Task: estimate the HSE06@PBE result for GeHfO3 in I4/m (P = 0.5 GPa).
Answer: calculated smallest direct gap 3.251 eV

Task: estimate the HSE06@PBE result for SrBiO3 in P21/c.
Answer: calculated smallest direct gap 1.963 eV

Q: What does DFT (PBEsol) give for calcite-type AlBO3 in R-3c (+1.5% biaxial strain in the (0001) plane)?
A: The lattice constant a is 4.544 Å, the lattice constant c is 13.61 Å, the density is 3.511 g/cm³, the mean distance to the nearest neighbour is 1.502 Å, the shortest distance from Al to its first shell of neighbours is 1.945 Å and the longest distance from Al to its first shell of neighbours is 1.945 Å.
Measurements on unstrained AlBO3 (R-3c) find a = 4.464, c = 13.745 Å (diffraction).

Task: estimate the HSE06@PBE result for CdS in P63mc.
Answer: calculated smallest direct gap 1.924 eV
In experiments on CdS (zincblende, F-43m), the band gap is 2.53 eV (0 K, direct).

Task: estimate the DFT (PBE) result for TaP in I41md (on the lattice of TaAs).
Answer: shear modulus (Hill average) 92.42 GPa, Young's modulus (Hill average) 222.9 GPa, elastic constant C11 239.9 GPa, elastic constant C12 87.12 GPa, elastic constant C13 69.64 GPa and elastic constant C33 209.0 GPa

Task: estimate the DFT (PBE) result for HfTiC2 in R-3m.
Answer: volume 11.4 Å³/atom

Q: What does LDA (VWN) give for Ta2PtCu in P4/mmm?
A: The density of states within about 0.2 eV of the Fermi level is 0.925 states/eV per atom.

Q: What does rSCAN give for BaPbZr2O6 in Pmm2 (+3% biaxial strain in the (001) plane, other dimensions held)?
A: The calculated band gap is 3.67 eV.

Task: estimate the PBE+D3(BJ) result for 1T-platinum(IV) selenide in P-3m1 (+1.5% (0001) biaxial strain).
Answer: lattice constant a 3.830 Å, lattice constant c 4.708 Å, density 9.801 g/cm³, mean distance to the nearest neighbour 2.540 Å, shortest distance from Se to its first shell of neighbours 2.540 Å and longest distance from Se to its first shell of neighbours 2.540 Å
When unstrained PtSe2 (1T, P-3m1) is measured, a = 3.728, c = 5.081 Å. When unstrained PtSe2 (P-3m1) is measured, the density is 9.53 g/cm³.

Task: estimate the CHGNet 0.3.0 (machine-learned potential) result for CdSeO4 in Cmcm (remark: without LO-TO splitting).
Answer: highest zone-center phonon frequency 794 cm-1

Q: What does hybrid DFT (HSE06) give for hexagonal cadmium(II) telluride?
A: The calculated band gap is 1.42 eV.
In experiments on CdTe (P63mc), the band gap is 1.47 eV (film, UV-Vis absorption).

Task: estimate the DFT (PBEsol) result for Sc3GaO6 in R3.
Answer: density 4.515 g/cm³, mean distance to the nearest neighbour 2.006 Å, lattice constant a 5.236 Å, lattice constant c 13.97 Å and mean distance from the Sc site to its 6 nearest neighbours 2.115 Å

Q: What does PET-OMAD-S (machine-learned potential) give for W2TeO9 in Cmmm (P = 10 GPa)?
A: The volume is 14.4 Å³/atom.

Task: estimate the PET-OMat-S (machine-learned potential) result for Cr3GeO8 in Pmmm.
Answer: bulk modulus 200 GPa

Q: What does revTPSS give for Ni4MgSi in P-6m2 (remark: doubtful: it includes the strain energy of another functional's geometry)?
A: The formation energy is -0.25 eV/atom.

Task: estimate the r2SCAN+D3(BJ) result for ThTi2O6 in C2/m.
Answer: mean electronic relative permittivity 5.052 and long-wavelength refractive index (mean over directions) 2.248

Task: estimate the PET-OMat-S (machine-learned potential) result for Ti2V2CN in I-4m2 (remark: without LO-TO splitting).
Answer: highest zone-center phonon frequency 714 cm-1

Task: estimate the PBE+D3(BJ) result for SnSSe in P-3m1 (-2.4% biaxial strain in the (0001) plane).
Answer: energy relative to the unstrained cell 12.04 meV/atom and mean in-plane stress, positive in tension -3.474 GPa

Q: What does DFT (PBE) give for AlGaN2 in P3m1?
A: The elastic Debye temperature is 727.0 K.

Task: estimate the DFT-LDA result for Al3B5N8 in Pmm2.
Answer: mean electron effective mass 0.66 m_e

Task: estimate the DFT (r2SCAN) result for D023 HfAl3 in I4/mmm (remark: doubtful: it includes the strain energy of another functional's geometry).
Answer: formation energy -0.44 eV/atom
Experimentally, HfAl3 (I4/mmm) has a formation enthalpy of -148 kJ/mol (give or take 0.021, at 300 K, by direct drop calorimetry).

Q: What does WC give for HfV in Cmmm (same cell size and shape as TaV)?
A: The density of states within about 0.2 eV of the Fermi level is 1.912 states/eV per atom, the mean Fermi velocity is 3.314 10⁵ m/s and the largest spin moment on one atom is 0.000 μB.

Q: What does SCAN give for monoclinic Nb6C5 in C2/m (+4.5% (010) biaxial strain)?
A: The density of states within about 0.4 eV of the Fermi level is 0.336 states/eV per atom.

Task: estimate the PBEsol+D3 result for trigonal tellurium (+3% (0001) biaxial strain).
Answer: calculated band gap 0.00 eV
In the lab, unstrained Te (P3121) shows a band gap of 0.33 eV.